cubic CoCs3I5 (space group #215)
functional: PBE
magnetic moment: 0.33 μB per atom

orthorhombic Nb3NaO6 (space group #71)
functional: PBEsol, quasi-harmonic to first order
average linear thermal expansion coefficient at 300 K (PBEsol): 7.3 ppm/°C
PBEsol mean coefficient of linear thermal expansion (CLTE) between 300 and 1000 K: 8.8 ppm/°C
Grüneisen γ (PBEsol, 300 K): 1.27
thermal pressure coefficient αK_T at 300 K (PBEsol): 3.47 MPa/K

triclinic AuKBr3Cl (space group #2)
functional: r²SCAN+rVV10
ρ_calc: 4.75 g/cm3
cohesive energy (E_coh): 2.67 eV per atom
expt.: AuKBr3Cl (phase not stated): density = 4.57 g/cm³ (pycnometry)

RbLiF2 (space group C2/c)
functional: an optimally tuned hybrid (PBE-based)
tuned SR EXX fraction: 47.0 %
spread of the Wannier function used for tuning: 0.74 Å²

cubic ScNaK2Br6 (space group #225)
functional: r²SCAN+rVV10
formation energy: -1.92 eV per atom

rhombohedral V2LiF6 (space group #146)
functional: r²SCAN+U
formation energy: -3.12 eV per atom

Mg(OH)2 (space group Pna21)
functional: r²SCAN+rVV10
ρ_calc: 2.65 g/cm3
signed distance to the hull of all other phases (positive above): 37 meV/atom
cohesive energy (E_coh): 4.31 eV per atom
expt.: Mg(OH)2 (P-3m1): cohesive energy = 2007 kJ/mol (standard enthalpy of atomization); Mg(OH)2 (hexagonal, P-3m1): density = 2.36 g/cm³ (298 K)

hexagonal SnAgCa (space group #187)
functional: r2SCAN
volume per atom: 24.6 A^3/atom

trigonal AlRbAsH (space group #156)
functional: HSE06
calculated VBM–CBM gap: 2.87 eV

monoclinic ZrCl4 (space group #13)
functional: PBE
ρ_calc: 2.16 g/cm3
cohesive energy (E_coh): 4.25 eV per atom
expt.: ZrCl4 (monoclinic, P2/c): density = 2.803 g/cm³ (288 K)

cubic RhBa2NaO6 (space group #225)
functional: PBEsol
formation energy: -1.69 eV per atom

cubic WC (space group #221)
functional: r2SCAN
formation energy: 0.69 eV per atom
expt.: WC (P-6m2): formation enthalpy = -38 kJ/mol (298 K)

monoclinic BaSe2 (space group #15)
functional: r2SCAN
volume per atom: 33.8 A^3/atom
expt.: volume = 33.10 Å³/atom (diffraction)

Mg3Mn4O8 (space group R-3m)
functional: r²SCAN+rVV10
calculated minimum direct band gap: 1.09 eV

trigonal TaScBa2Se6 (space group #164)
functional: r²SCAN+rVV10
calculated VBM–CBM gap: 0.00 eV

monoclinic WTaCo2O8 (space group #3)
functional: r²SCAN+U
ρ_calc: 7.76 g/cm3
signed distance to the hull of all other phases (positive above): 43 meV/atom

LuTaO4 (space group P21)
functional: HSE06
calculated VBM–CBM gap: 4.85 eV

AuSbTe (space group P3m1)
functional: r²SCAN+rVV10
incompressibility: 73 GPa

rhombohedral TiPtF6 (space group #148)
functional: r2SCAN
maximum atomic magnetic moment μ_max: 1.33 μB
μ0M: 0.00 T
min(E_non-FM) − EFM: -13.5 meV per magnetic atom

tetragonal NiTa2 (space group #139)
functional: PBE
formation energy: -0.02 eV per atom

cubic PdSbSe (space group #198)
functional: PBE
magnetic moment: 0.00 μB per atom

triclinic HfPbF7 (space group #1)
functional: r2SCAN
calculated VBM–CBM gap: 2.12 eV

tetragonal AuMnCs2Cl6 (space group #139)
functional: r²SCAN+U
magnetic moment: 0.40 μB per atom

tetragonal Mn3Mg2Li2As4 (space group #121)
functional: r²SCAN+rVV10
ρ_calc: 3.98 g/cm3
signed distance to the hull of all other phases (positive above): 25 meV/atom
cohesive energy (E_coh): 3.33 eV per atom